{"formula": "X2 phase Y₂SiO₅", "experiment": "electronic permittivity = 3.12 (middle principal value, infrared generalized ellipsometry), refractive index = 1.8 (at 420 nm, at emission peak wavelength)", "xc": "r2SCAN", "ε_inf": 3.30, "ionic dielectric constant": 7.69, "optical refractive index": 1.82, "birefringence Δn": 0.027, "reflectance R (hν < Eg)": 0.084, "electronic polarisability [Å³ per formula unit]": 11.1}
{"formula": "BiCuSF₂", "sg": "Cmcm, no. 63", "xc": "HSE06", "ε_inf": 4.96, "optical refractive index": 2.23, "birefringence Δn": 0.202, "reflectance R (hν < Eg)": 0.145, "electronic polarisability [Å³ per formula unit]": 12.0}
{"formula": "La₂HfN₂Se₂", "sg": "I4/mmm, no. 139", "xc": "HSE06", "ε_inf": 7.99, "optical refractive index": 2.83, "birefringence Δn": 0.009, "reflectance R (hν < Eg)": 0.228, "electronic polarisability [Å³ per formula unit]": 23.5}
{"formula": "CaAgF₆", "sg": "P-1, no. 2", "xc": "HSE06", "ε_inf": 3.99, "optical refractive index": 2.00, "birefringence Δn": 0.878, "reflectance R (hν < Eg)": 0.111, "electronic polarisability [Å³ per formula unit]": 13.2}
{"formula": "In₂SnTe₄", "sg": "I-4, no. 82", "xc": "r²SCAN and r²SCAN+rVV10", "ε_inf": 13.9, "ionic dielectric constant": 16.7, "optical refractive index": 3.72, "birefringence Δn": 0.669, "reflectance R (hν < Eg)": 0.333, "electronic polarisability [Å³ per formula unit]": 47.9}
{"formula": "RbVF₄·2H₂O", "sg": "C2/c, no. 15", "xc": "r²SCAN+U and HSE06", "ε_inf": 2.11, "ionic dielectric constant": 3.43, "optical refractive index": 1.45, "birefringence Δn": 0.033, "reflectance R (hν < Eg)": 0.034, "electronic polarisability [Å³ per formula unit]": 9.09}
{"formula": "Ba₃Ga₃NbSi₂O₁₄", "sg": "P321, no. 150", "xc": "HSE06", "ε_inf": 3.24, "optical refractive index": 1.80, "birefringence Δn": 0.047, "reflectance R (hν < Eg)": 0.082, "electronic polarisability [Å³ per formula unit]": 33.5}
{"formula": "alpha-BaB₂O₄", "experiment": "refractive index = 1.5534 (α, single crystal, at 532 nm, along c), size of the birefringence = 0.15 (α, single crystal, at 266 nm)", "xc": "HSE06", "ε_inf": 2.55, "optical refractive index": 1.60, "birefringence Δn": 0.118, "reflectance R (hν < Eg)": 0.053, "electronic polarisability [Å³ per formula unit]": 8.09}
{"formula": "Ca₃AlN₃", "sg": "P2₁/c, no. 14", "xc": "r2SCAN", "ε_inf": 5.27, "ionic dielectric constant": 12.3, "optical refractive index": 2.30, "birefringence Δn": 0.040, "reflectance R (hν < Eg)": 0.155, "electronic polarisability [Å³ per formula unit]": 14.3}
{"formula": "double perovskite Gd₂ZnTiO₆", "xc": "HSE06", "ε_inf": 4.61, "optical refractive index": 2.15, "birefringence Δn": 0.042, "reflectance R (hν < Eg)": 0.133, "electronic polarisability [Å³ per formula unit]": 15.2}
{"formula": "Na₃CoO₃", "sg": "P-1, no. 2", "xc": "r²SCAN+U and HSE06", "ε_inf": 3.00, "ionic dielectric constant": 4.15, "optical refractive index": 1.73, "birefringence Δn": 0.199, "reflectance R (hν < Eg)": 0.072, "electronic polarisability [Å³ per formula unit]": 9.08}
{"formula": "CuC₄N₂H₄Cl₂", "sg": "C2/m, no. 12", "xc": "r²SCAN+rVV10 and HSE06", "ε_inf": 3.41, "ionic dielectric constant": 2.01, "optical refractive index": 1.85, "birefringence Δn": 0.213, "reflectance R (hν < Eg)": 0.088, "electronic polarisability [Å³ per formula unit]": 15.5}